Simulation summary

Crystal  Symmetry  Case  Method  Result
CaTiO3  #161  pH: 7  a Pourbaix diagram (r2SCAN, with tabulated energies of ions and oxides)  ΔG_pbx (pH 7, 1.23 V) 0.13 eV atom⁻¹; fraction of non-O, non-H atoms dissolved or released as gas at pH 7 and 1.23 V 50 %; Pilling–Bedworth ratio for the O-containing solids formed at pH 7 and 1.23 V 0.6
Tl3U4O12  #123  pH: 7  a Pourbaix diagram (r2SCAN, with tabulated energies of ions and oxides)  ΔG_pbx (pH 7, 1.23 V) 0.17 eV atom⁻¹; fraction of non-O, non-H atoms dissolved or released as gas at pH 7 and 1.23 V 0.0 %
K4CuNiS4  P-1  pH: 7  a Pourbaix diagram (r2SCAN, with tabulated energies of ions and oxides)  ΔG_pbx (pH 7, 1.23 V) 3.61 eV atom⁻¹; fraction of non-O, non-H atoms dissolved or released as gas at pH 7 and 1.23 V 90 %; Pilling–Bedworth ratio for the O-containing solids formed at pH 7 and 1.23 V 0.1
DyPt2Si  #62  pH: 7  a Pourbaix diagram (r2SCAN, with tabulated energies of ions and oxides)  ΔG_pbx (pH 7, 1.23 V) 3.95 eV atom⁻¹; fraction of non-O, non-H atoms dissolved or released as gas at pH 7 and 1.23 V 25 %; Pilling–Bedworth ratio for the O-containing solids formed at pH 7 and 1.23 V 1.4
NaOH  #63  pH: 7  a Pourbaix diagram (r2SCAN, with tabulated energies of ions and oxides)  ΔG_pbx (pH 7, 1.23 V) 0.40 eV atom⁻¹; fraction of non-O, non-H atoms dissolved or released as gas at pH 7 and 1.23 V 100 %; Pilling–Bedworth ratio for the O-containing solids formed at pH 7 and 1.23 V 0.0
CoAsTe  P21/c  pH: 7  a Pourbaix diagram (r2SCAN, with tabulated energies of ions and oxides)  ΔG_pbx (pH 7, 1.23 V) 3.62 eV atom⁻¹; fraction of non-O, non-H atoms dissolved or released as gas at pH 7 and 1.23 V 67 %; Pilling–Bedworth ratio for the O-containing solids formed at pH 7 and 1.23 V 0.5
Hf3Te2S2Br4  #10  pH: 7  a Pourbaix diagram (r2SCAN+rVV10, with tabulated energies of ions and oxides)  ΔG_pbx (pH 7, 1.23 V) 3.63 eV atom⁻¹; fraction of non-O, non-H atoms dissolved or released as gas at pH 7 and 1.23 V 73 %; Pilling–Bedworth ratio for the O-containing solids formed at pH 7 and 1.23 V 0.3
LaNbO4  #88  pH: 7  a Pourbaix diagram (r2SCAN, with tabulated energies of ions and oxides)  ΔG_pbx (pH 7, 1.23 V) 0.00 eV atom⁻¹; fraction of non-O, non-H atoms dissolved or released as gas at pH 7 and 1.23 V 0.0 %; Pilling–Bedworth ratio for the O-containing solids formed at pH 7 and 1.23 V 0.0
LiIO4  #14  pH: 7  a Pourbaix diagram (r2SCAN, with tabulated energies of ions and oxides)  ΔG_pbx (pH 7, 1.23 V) 0.26 eV atom⁻¹; fraction of non-O, non-H atoms dissolved or released as gas at pH 7 and 1.23 V 100 %; Pilling–Bedworth ratio for the O-containing solids formed at pH 7 and 1.23 V 0.0
orthorhombic LiO2  -  pH: 7  a Pourbaix diagram (r2SCAN, with tabulated energies of ions and oxides)  ΔG_pbx (pH 7, 1.23 V) 0.50 eV atom⁻¹; fraction of non-O, non-H atoms dissolved or released as gas at pH 7 and 1.23 V 100 %; Pilling–Bedworth ratio for the O-containing solids formed at pH 7 and 1.23 V 0.0
Rb2Ca2O3(O2)5  Pm  pH: 7  a Pourbaix diagram (r2SCAN, with tabulated energies of ions and oxides)  ΔG_pbx (pH 7, 1.23 V) 0.44 eV atom⁻¹; fraction of non-O, non-H atoms dissolved or released as gas at pH 7 and 1.23 V 100 %; Pilling–Bedworth ratio for the O-containing solids formed at pH 7 and 1.23 V 0.0
ZrFe2Si2  #139  pH: 7  a Pourbaix diagram (r2SCAN, with tabulated energies of ions and oxides)  ΔG_pbx (pH 7, 1.23 V) 6.76 eV atom⁻¹; fraction of non-O, non-H atoms dissolved or released as gas at pH 7 and 1.23 V 20 %; Pilling–Bedworth ratio for the O-containing solids formed at pH 7 and 1.23 V 1.6
Bi2CoFeO6  #26  pH: 7  a Pourbaix diagram (r2SCAN+U, with tabulated energies of ions and oxides)  ΔG_pbx (pH 7, 1.23 V) 0.03 eV atom⁻¹; fraction of non-O, non-H atoms dissolved or released as gas at pH 7 and 1.23 V 0.0 %; Pilling–Bedworth ratio for the O-containing solids formed at pH 7 and 1.23 V 1.1
cubic MgO2  -  pH: 7  a Pourbaix diagram (r2SCAN, with tabulated energies of ions and oxides)  ΔG_pbx (pH 7, 1.23 V) 0.42 eV atom⁻¹; fraction of non-O, non-H atoms dissolved or released as gas at pH 7 and 1.23 V 100 %; Pilling–Bedworth ratio for the O-containing solids formed at pH 7 and 1.23 V 0.0
Ni2AlSi3  #160  pH: 7  a Pourbaix diagram (r2SCAN, with tabulated energies of ions and oxides)  ΔG_pbx (pH 7, 1.23 V) 6.23 eV atom⁻¹; fraction of non-O, non-H atoms dissolved or released as gas at pH 7 and 1.23 V 67 %; Pilling–Bedworth ratio for the O-containing solids formed at pH 7 and 1.23 V 1.0
orthorhombic LuFeO3  Pnma  pH: 7  a Pourbaix diagram (r2SCAN, with tabulated energies of ions and oxides)  ΔG_pbx (pH 7, 1.23 V) 0.08 eV atom⁻¹; fraction of non-O, non-H atoms dissolved or released as gas at pH 7 and 1.23 V 50 %; Pilling–Bedworth ratio for the O-containing solids formed at pH 7 and 1.23 V 0.5
gamma-MnO(OH)  P21/c  pH: 7  a Pourbaix diagram (r2SCAN+rVV10, with tabulated energies of ions and oxides)  ΔG_pbx (pH 7, 1.23 V) 0.03 eV atom⁻¹; fraction of non-O, non-H atoms dissolved or released as gas at pH 7 and 1.23 V 0.0 %; Pilling–Bedworth ratio for the O-containing solids formed at pH 7 and 1.23 V 0.8
SrLa3ZnNiO8  #8  pH: 7  a Pourbaix diagram (r2SCAN+U, with tabulated energies of ions and oxides)  ΔG_pbx (pH 7, 1.23 V) 0.35 eV atom⁻¹; fraction of non-O, non-H atoms dissolved or released as gas at pH 7 and 1.23 V 100 %; Pilling–Bedworth ratio for the O-containing solids formed at pH 7 and 1.23 V 0.0
NiS  P42/m  pH: 7  a Pourbaix diagram (r2SCAN, with tabulated energies of ions and oxides)  ΔG_pbx (pH 7, 1.23 V) 4.01 eV atom⁻¹; fraction of non-O, non-H atoms dissolved or released as gas at pH 7 and 1.23 V 100 %; Pilling–Bedworth ratio for the O-containing solids formed at pH 7 and 1.23 V 0.0